DFT results

compound  space group  system  measured  functional  remark  result
monoclinic HfO2  P21/c  -  volume = 11.53 Å³/atom (diffraction)  GGA-PBE  -  volume 12 Å³ per atom
GeSi2  Cm, monoclinic  at 6 GPa  -  GGA-PBE  doubtful  mean electron mass 0.28 electron masses
CoS2 (cobalt disulphide)  Pa-3, cubic  -  formation enthalpy = -140.2 kJ/mol (cattierite, 298 K)  DFT-LDA  doubtful: it includes the strain energy of another functional's geometry  energy of formation -0.7 eV per atom
Pt3RhAl4  R3, rhombohedral  -  -  vdW-DF2  -  volume 16 Å³ per atom
HfZrCN  R3m, rhombohedral  -  -  revPBE  -  theoretical band gap 0.0 eV
TiCo6Ge6  P6/mmm, hexagonal  -4.5% biaxial strain in the (0001) plane  -  DFT-LDA  -  density of states within about 0.4 eV of the Fermi level 0.761 states/eV per atom; energy relative to the unstrained cell 68.92 meV/atom; mean in-plane stress, positive in tension -21.91 GPa
Tl3SbS3  R3m, rhombohedral  -  -  GW (G₀W₀@PBE)  -  theoretical smallest direct gap 2.228 eV
GeSSe  -  sheet, on the lattice of HfSSe  -  HSE06 hybrid DFT  -  theoretical smallest direct gap 1.459 eV